Crystal & Space group & Case & Theory & Remark & Result & lab value \\
\hline
AsSe$_{2}$ & P2$_{1}$ & - & HSE06 & - & theoretical minimum direct energy gap 1.44 eV & - \\
CdHgTe$_{2}$ & R3m & carriers: holes, per-atom: 0.05 & r2SCAN & - & r2SCAN superconducting transition temperature at a doping of 0.05 holes per atom 0.0 K; r2SCAN-based critical temperature for superconductivity in anisotropic theory under p-type doping of 0.05 holes per atom 0.0 K; r2SCAN electron-phonon coupling constant λ at a doping of 0.05 holes per atom 0.161; logarithmic average frequency of the Eliashberg function α²F(ω) from r2SCAN with 0.05 doped holes per atom 5.5 meV & - \\
Au$_{3}$Pd$_{4}$ & Immm & - & PBEsol & - & shear modulus 42 GPa; E-modulus 117 GPa & - \\
Pb3CdSe4 & R-3m & - & r2SCAN & - & electronic contribution to the dielectric constant from r2SCAN 15.16 & - \\
MoMg$_{3}$N$_{4}$ & Pmn2$_{1}$ & temperature: 300, mass of: Mg, mass: 65.4 & Boltzmann equation in r2SCAN, with Mg's mass set to 65.4 & - & orientation-averaged phonon thermal conductivity at 300 K from the Boltzmann transport equation using r²SCAN and a modified mass for one element 31.66 W m⁻¹ K⁻¹; largest principal value of the r2SCAN BTE lattice thermal conductivity tensor at 300 K with the mass of one element artificially altered 33.84 W m⁻¹ K⁻¹; lattice thermal conductivity along the least conductive direction at 300 K (BTE, r2SCAN, one element's atomic mass modified) 28.48 W m⁻¹ K⁻¹; lattice thermal conductivity anisotropy κ$_{max}$/κ$_{min}$ at 300 K with one element's mass changed (BTE, r2SCAN) 1.19; isotopically pure average lattice thermal conductivity at 300 K (r2SCAN, BTE, one element's mass changed) 34.82 W m⁻¹ K⁻¹; average phonon linewidth-to-frequency ratio at 300 K from the r2SCAN Boltzmann transport equation with the mass of one element modified 1.07 % & - \\
MoSc$_{3}$N$_{4}$ & I$\bar{4}$3m & wavelength: 670, thickness: 2500, diameter: 30, bias: 5, gap: HSE06, bands: semilocal & HSE06, with r2SCAN's spin-orbit correction & - & theoretical energy gap of the photodiode's absorbing layer 1.57 eV & - \\
HoPtGe & Pnma & - & r2SCAN & - & Fermi-surface variation of the superconducting energy gap Δ calculated with r2SCAN 55 %; ξ$_{clean}$ (r²SCAN) 541 nm; r2SCAN London penetration depth λ$_{L}$ in the clean limit 58 nm; λ$_{ep}$⟨(ħω)²⟩ with the r²SCAN functional 84 meV²; logarithmic average phonon frequency ω$_{log}$ in r2SCAN 11.0 meV; clean-limit depairing current density 5.5 MA/cm² & - \\
wurtz-stannite CdAg$_{2}$GeS$_{4}$ & - & - & r2SCANh & - & ε$_{∞}$ 5.78; frequency of the softest optical mode at the Brillouin-zone center 30 1/cm; maximum phonon frequency ω$_{max}$ at Γ (with NAC) 413 1/cm & - \\
In$_{4}$Bi$_{2}$Se$_{9}$ & P$\bar{3}$c1 & - & r2SCAN & - & maximum directional lattice thermal conductivity at 300 K from the Boltzmann transport equation with r2SCAN 1.09 W m⁻¹ K⁻¹ & - \\
La$_{4}$Sb$_{3}$S & R$\bar{3}$m & - & r2SCAN+rVV10 & - & average volume per atom 32.3 Å³ per atom & - \\
Zn$_{2}$CdMg$_{2}$Se$_{5}$ & I$\bar{4}$m2 & - & r2SCAN & - & lattice thermal conductivity κ$_{a}$ at 300 K from r2SCAN BTE calculations 8.47 W m⁻¹ K⁻¹; lattice thermal cond. κ$_{latt}$ ∥ b (T = 300 K, r2SCAN, Boltzmann eq.) 8.47 W m⁻¹ K⁻¹; κ$_{ph}$ ∥ c (300 K, BTE, r2SCAN) 4.55 W m⁻¹ K⁻¹; phonon mean free path at 50% cumulative lattice thermal conductivity at 300 K (BTE, r2SCAN) 62.9 nm; average lattice thermal conductivity κ$_{L}$ at 300 K without isotope scattering (Boltzmann transport equation, r2SCAN) 7.47 W m⁻¹ K⁻¹; four-phonon scattering fraction for heat-carrying modes at 300 K from the Boltzmann transport equation with r2SCAN 18.0 % & - \\
wolframite-type MoMnO$_{4}$ & - & - & r2SCAN+U & - & energy gain of noncollinear order over the lowest collinear state 0.0 meV per magnetic atom; energy gain of noncollinear order at fixed geometry 0.0 meV per magnetic atom; E(lowest coplanar or collinear) − E(noncoplanar) 0.0 meV per magnetic atom; energy gain of the lowest magnetic state found (collinear or noncollinear) over the trial's own order 0.0 meV per magnetic atom; net magnetisation per magnetic atom with non-collinear spins allowed 0.00 μ_B; μ₀M (noncollinearity allowed) 0.00 T & - \\
V$_{3}$NbO$_{8}$ & Cmmm & - & r2SCAN+U & - & magnetic moment 0.33 μ_B/atom & - \\
In$_{2}$Ba$_{3}$O$_{6}$ & I4/mmm & temperature: 300 & HSE06 & - & HSE06 κ$_{ph}$(300 K) along the crystallographic c axis from the Peierls–Boltzmann equation 1.48 W m⁻¹ K⁻¹ & - \\
Al$_{7}$Cr & Cmmm & element: Al & r2SCAN & - & average screening-induced shift of the aluminum 2p3/2 level 0.07 eV & - \\
NiGeO3 & R-3 & - & r2SCAN & - & bulk modulus 218 GPa & - \\
GaCsS$_{3}$ & P2$_{1}$/c & - & r2SCAN, of the electrons alone, at long wavelengths & - & Δn 0.225; optical refractive index 1.923 & - \\
Zn$_{2}$Ta(0001) slab & P6$_{3}$/mmc & - & r2SCAN & - & surface formation energy 2.25 J/m2 & - \\
Hg$_{4}$Se$_{3}$S & Pmn2$_{1}$ & - & r2SCAN+rVV10 & - & heat of formation -0.22 eV atom⁻¹ & - \\
HAsO$_{2}$ & Pna2$_{1}$ & - & r2SCAN+rVV10 & - & bulk modulus 16 GPa & - \\
Zr$_{4}$BaTe$_{8}$ & R$\bar{3}$m & - & r2SCAN+rVV10 & - & magnetic moment 0.00 μ_B/atom & - \\
Sn$_{2}$Fe & P6$_{2}$22 & wavelength: 555, thickness: 200 & r2SCAN, from the optical spectrum & - & plasma frequency of the Drude term 4.04 eV & - \\
Ni$_{3}$Ca$_{2}$Si$_{5}$(010) slab & Ibam & no spin & r2SCAN & - & WF 4.03 eV & - \\
Zn$_{4}$MgS$_{5}$ & P3m1 & - & Boltzmann equation in r2SCAN+rVV10 & - & anisotropy factor κ$_{lat}$(max)/κ$_{lat}$(min) at T = 300 K from the BTE with the r2SCAN meta-GGA 1.89; minimum principal component of κ$_{ph}$(300 K) from the BTE at the r²SCAN level 12.68 W m⁻¹ K⁻¹; average relative linewidth ⟨Γ/ω⟩ at 300 K from the r2SCAN phonon Boltzmann equation 1.54 %; r2SCAN BTE lattice thermal conductivity at 300 K, averaged over x, y and z 20.17 W m⁻¹ K⁻¹ & - \\
InAsTe3 & P21/c & - & HSE06 & - & average volume per atom 38.6 Å³ per atom & - \\
Ni$_{6}$TaZr & P$\bar{6}$m2 & - & r2SCAN & - & average volume per atom 12.4 Å³ per atom & - \\
Ca2Ta2O7 & C2/m & - & r2SCAN & - & average volume per atom 16.0 Å³ per atom & Ca2Ta2O7 (Fd-3m): volume 12.67 Å³/atom (diffraction) \\
NaBeSb & P63/mmc & - & r2SCAN's bands fitted to HSE06's (with spin-orbit coupling) & - & E$_{CBM}$ − E$_{VBM}$ of the bands used (HSE06+SOC) 1.29 eV & - \\
Mg3In2S6 & R3 & - & MPB, on r2SCAN+rVV10 with the gap of HSE06 & - & shortest wavelength with anomalous dispersion in a waveguide 777 nm & - \\
Al2C4As2N2H16S7 & C2/c & - & r2SCAN+rVV10 & - & average volume per atom 12.9 Å³ per atom & - \\
Sc2ZrC2 & P-3m1 & - & r2SCAN & the magnetic order is undecided & largest atomic magnetic moment 0.05 μ_B; net magnetization 0.06 T; magnitude of the spin polarisation P at the Fermi energy 29 % & - \\
HgMgTe$_{2}$ & R3m & - & Boltzmann equation in r2SCAN+rVV10 & - & off-diagonal fraction κ$_{OD}$/κ$_{L}$ at 300 K (BTE, r2SCAN) 5.48 %; anisotropy factor κ$_{lat}$(max)/κ$_{lat}$(min) at T = 300 K from the BTE with the r2SCAN meta-GGA 1.57; minimum principal component of κ$_{ph}$(300 K) from the BTE at the r²SCAN level 1.13 W m⁻¹ K⁻¹; average relative linewidth ⟨Γ/ω⟩ at 300 K from the r2SCAN phonon Boltzmann equation 5.80 %; average lattice thermal conductivity at 300 K (r2SCAN+rVV10) 1.6 W m⁻¹ K⁻¹ & - \\